First-principles data

formula	space group	system	theory	remark	result	experiment
trigonal Fe5CuSe6	P-3m1	phosphorus atom occupying a selenium lattice site (site 3 of 3), 16.7% P	PBEsol	-	DOS within ~0.4 eV of E_F 0.870 states/eV per atom; spin polarization near the Fermi level -13.15 %; net magnetic moment of the simulation cell (spin only) 2.677 Bohr magnetons; maximum site-projected spin moment 1.249 Bohr magnetons	-
1T-TiSe2	P-3m1	sheet, 1 layer	optB86b-vdW	doubtful: it includes the strain energy of another functional's geometry	heat of formation -1.1 eV atom⁻¹	-
A15 SnNb3	-	neutral tin antisite on the niobium site, 32-atom cell	PBEsol	-	mean radial displacement of the defect's first coordination shell (positive outward) 0.051 Å; maximum host-atom displacement Δr_max 0.106 Å	-
orthorhombic ordered Cd0.75Mg0.25S0.5Se0.5	Cmm2	neutral cadmium vacancy (site 2 of 2), 32-atom cell	PBEsol	doubtful: the moment doesn't fit the electron count, so bands are partly filled on this k-mesh	net magnetic moment of the simulation cell (spin only) 0.889 Bohr magnetons; maximum site-projected spin moment 0.160 Bohr magnetons	-
monoclinic ordered Ga0.5Al0.5N	Cm	neutral gallium antisite on the aluminum site (site 3 of 3), 48-atom cell, from the pure elements	LDA	doubtful: it includes the strain energy of another functional's geometry	formation energy 1.8 eV	-
Mo2Te3S	Cm	sheet, 3 layers	HSE06@PBE	doubtful	ionization potential 4.1 eV	-
CsCl-type RbI	-	selenium atom occupying an iodine lattice site, 1 in 16	PBE	-	net magnetic moment of the simulation cell (spin only) 1 Bohr magnetons; maximum site-projected spin moment 0.318 Bohr magnetons	-
TiNbRu2	P4/mmm	(110) surface, 6.5 Å film	PBEsol	-	surface energy σ 2.6 J m-2	-
monoclinic CuNi	C2/m	(110) facet, 9.5 Å film	PBEsol	-	average distance from each atom to its closest neighbor 2.398 Å; slab thickness between the outermost nuclei 8.554 Å; minimum nearest-neighbour distance 2.333 Å	-
hexagonal ScY	P-6m2	-	PBEsol	-	volume 27 A^3/atom	-
monoclinic AlIn5Sb6	Cm	-	PBE	-	G_H 20.61 GPa; polycrystalline Young's modulus (Hill) 52.48 GPa; Poisson's ratio ν_H in the Hill approximation 0.273; H_V (empirical estimate) 3.113 GPa	-
Zn5S4Se	Cm	Al substituting for Zn (site 4 of 5), 1 in 15	PBEsol	-	a-axis length 12.77 Å; cell parameter along the b axis 3.862 Å; length of lattice vector c 9.409 Å; average distance from the dopant site to its 4 nearest neighbors 2.298 Å; per-atom volume change ΔV/V_0 1.629 %	-
rhombohedral Ga2Li3	R-3m	(0001) facet, 13.8 Å film	r2SCAN+D3(BJ)	doubtful	DOS within ~0.2 eV of E_F 0.351 states/eV per atom	-
monoclinic In2MgSb	Cm	-	PBEsol	without LO-TO splitting	highest phonon wavenumber at q = 0 (without LO–TO splitting) 232 cm⁻¹	-
hexagonal WNbS2Se2	P-6m2	antimony atom occupying a sulfur lattice site, 12.5% Sb	r2SCAN+D3(BJ)	-	a-axis length 3.304 Å; length of lattice vector c 12.92 Å; average distance from the dopant site to its 3 nearest neighbors 2.886 Å; per-atom volume change ΔV/V_0 2.391 %	-
orthorhombic ordered Mg0.25Zn0.75S	Pmn2_1	(100) facet, 9.6 Å film	PBE+D3(BJ)	-	ionization potential 6.0 eV	-
orthorhombic Ge2PBr	Pmn2_1	-	LDA	-	conduction-band effective mass 0.37 m_0	-
trigonal Mo3TaS4Se4	P3m1	neutral selenium vacancy (site 2 of 4), 36-atom cell	GFN1-xTB (tight binding)	doubtful: it relaxed to a cell whose proportions differ from the given one's by over 8%	DOS within ~0.4 eV of E_F 0.293 states/eV per atom	-
hexagonal BaSi2	P6/mmm	(11-20) facet, 8.2 Å film	LDA	doubtful: it includes the strain energy of another functional's geometry	surface energy σ 0.6 J m-2	-
Ru4GeSi3	R3	Al substituting for Ge, 1 in 4	r2SCAN	-	a-axis length 6.673 Å; length of lattice vector c 8.298 Å; average distance from the dopant site to its 13 nearest neighbors 2.722 Å; per-atom volume change ΔV/V_0 -0.302 %	-
tetragonal Cu2SrSb2	P4/nmm	(100) facet, 9.0 Å film	optB88-vdW	-	WF 4.2 eV	-
monoclinic SnZrSe4	C2/m	two-dimensional crystal, 2 layers	vdW-DF-cx	-	DOS within ~0.2 eV of E_F 0.234 states/eV per atom	-
Hf2ZrSi3N8	P1	neutral N vacancy (site 1 of 8), 28-atom cell	PBE	-	calculated largest eigenvalue gap in the neighborhood of the Fermi level 0.777 eV; calculated electronic gap between occupied and empty levels 0.242 eV	-
rhombohedral Al2NP	R-3m	-	PBEsol	-	heat of formation -0.5 eV atom⁻¹	-
hexagonal ZrN	P6_3/mmc	(10-10) facet, 11.0 Å film	PBE	-	WF 3.4 eV	ZrN (Fm-3m): work function = 3.9 eV
orthorhombic AlBa2Sb	Amm2	(010) facet, 5.2 Å film	PBE	-	conduction band minimum below the vacuum level 2.3 eV	-
tetragonal ordered Sc0.8Al0.2N	I4/m	(110) facet, 4.9 Å film	PBEsol	-	calculated minimum direct energy gap 1.558 eV	-
cubic HfSiO4	F-43m	-	PBE	-	heat of formation -3.1 eV atom⁻¹	HfSiO4 (hafnon (zircon structure), I41/amd): formation enthalpy = -2050.6 kJ/mol (298 K, drop solution calorimetry)
B3 AlP	-	-	PBE+D3(BJ)	-	mean electronic dielectric constant ε_∞ 8.114; n_avg (long-wavelength limit, mean over directions) 2.849; birefringence Δn (n_e − n_o) 0.000	electronic permittivity = 7.5 (sphalerite, derived from refractive index measurements), refractive index = 3.027
MnGeO3 ilmenite	-	-	LDA	-	maximum site-projected spin moment 4.240 Bohr magnetons	ordered moment = 4.6 μB (for Mn, 4.2 K, time-of-flight neutron powder diffraction)
hexagonal Cd3Sc	P6_3/mmc	(0001) facet, 4.8 Å film	WC	doubtful: it includes the strain energy of another functional's geometry	surface energy σ 1.1 J m-2	-
orthorhombic Co3Ir	Cmc2_1	-	PBE	-	magnetic moment per atom 1.3 μ_B/atom	-